Computed values

PBE run on orthorhombic ScInAlN3 (scandium indium aluminum nitride) [Imm2], uniaxial strain ε = -1% along [100] finished: energy relative to the unstrained cell = 1.333 meV/atom, uniaxial stress, positive in tension = -3.723 GPa
CHGNet 0.3.0 (machine-learned potential) run on rhombohedral KNbO3, -1% biaxial strain parallel to (0001) finished: energy relative to the unstrained cell = 1.770 meV/atom, mean in-plane stress, positive in tension = -2.095 GPa
HSE06@PBE run on Al6 S2 Se3 Te1, sheet finished: calculated band gap = 2.7 eV
GFN1-xTB (tight binding) run on ZrS2 (zirconium sulfide), sheet, in-plane εxx = εyy = -0.75% finished: lowest optical phonon at the zone centre (negative if imaginary) = 170.2 cm⁻¹
r2SCAN run on cubic ordered K1.5Li0.5O [Pn-3m], 8 GPa finished: calculated band gap = 2.5 eV
PET-OMAD-S (machine-learned potential) run on 4H-ZnS, initialized in form 2 of P63mc finished: energy of formation = -0.8 eV per atom [experiment: ZnS (zincblende, F-43m): formation enthalpy -206 kJ/mol, or -1.068 eV/atom (298.15 K)]
LDA run on α-MoB2 [P6/mmm] finished: volume = 8 Å³ per atom [experiment: volume 8.36 Å³/atom (diffraction)]
PBEsol run on rhombohedral Li-Mg-Co-Au compound Li2Mg4CoAu [R-3m], uniaxial strain ε = -1.2% along [0001] finished: volume = 16 Å³ per atom
MACE-MPA-0+D3(BJ) (machine-learned potential) run on monoclinic As4 Ba1 O12 Sr1 [P2/m] finished: bulk modulus = 112 GPa
r2SCAN+rVV10 run on tetragonal Sn4O5 (tin oxide) [I4/m] (remark: doubtful: it includes the strain energy of another functional's geometry) finished: energy of formation = -1.1 eV per atom
PBEsol run on rhombohedral Cr1 Ge1 O3 [R-3] (remark: doubtful: it relaxed to a cell whose proportions differ from the given one's by over 8%) finished: density of states within about 0.2 eV of the Fermi level = 0.799 states/eV per atom, largest spin moment on one atom = 1.879 μB
MACE-MPA-0 (machine-learned potential) run on orthorhombic Pd-Cd-Zn compound PdCd2Zn [Pmm2] finished: shear modulus (Hill average) = 22.98 GPa, Young's modulus (Hill average) = 62.28 GPa, Poisson's ratio (Hill average) = 0.355, longitudinal speed of sound in a polycrystal = 3.339 km/s, transverse speed of sound in a polycrystal = 1.582 km/s, elastic Debye temperature = 202.4 K
rSCAN run on orthorhombic Hf3 N2 O3 [Cmcm], 8 GPa finished: hole mass (harmonic mean over directions) = 1.012 m_e
PBE0@PBE run on Sb4Se5S, sheet finished: calculated smallest direct gap = 2.272 eV
r2SCAN run on trigonal SrAl2Ge2 (strontium aluminum germanide) [P-3m1] finished: volume = 23 Å³ per atom
PBE run on CdZn3O4 [R3m] finished: energy of formation = -1.3 eV per atom
PBE run on Pb2HfZrO6 [P4/mmm] (remark: doubtful) finished: hole mass (harmonic mean over directions) = 0.473 m_e
PBE run on TaRuO4 [Cmmm] finished: density = 8.318 g/cm³, mean distance to the nearest neighbour = 2.008 Å, lattice constant a = 6.679 Å, lattice constant b = 6.731 Å, lattice constant c = 3.073 Å, mean distance from the Ru site to its 6 nearest neighbours = 2.050 Å
PBE run on PtHgSe2 [C2/m] finished: volume = 28 Å³ per atom
PET-MAD-S 1.6 (machine-learned potential) run on orthorhombic Rb2Pd3Se4 (rubidium palladium selenide) [Fddd], uniaxial strain ε = +2% along [010] finished: energy relative to the unstrained cell = 0.779 meV/atom, uniaxial stress, positive in tension = 0.443 GPa
SevenNet-0 (machine-learned potential) run on tetragonal Cu3In2GaSe6 (copper indium gallium selenide) [P-4m2] (remark: without LO-TO splitting) finished: top optical phonon = 228 cm⁻¹
rev-vdW-DF2 run on PbHgS2 [P-6m2] finished: energy of formation = -0.2 eV per atom
PET-MAD-S 1.6 (machine-learned potential) run on monoclinic As2 In4 P1 Sb1 [Pm] finished: elastic Debye temperature = 225.2 K
PBEsol run on tetragonal Mn2GaAl2Si (manganese gallium aluminum silicide) [P4mm] finished: calculated band gap = 0.0 eV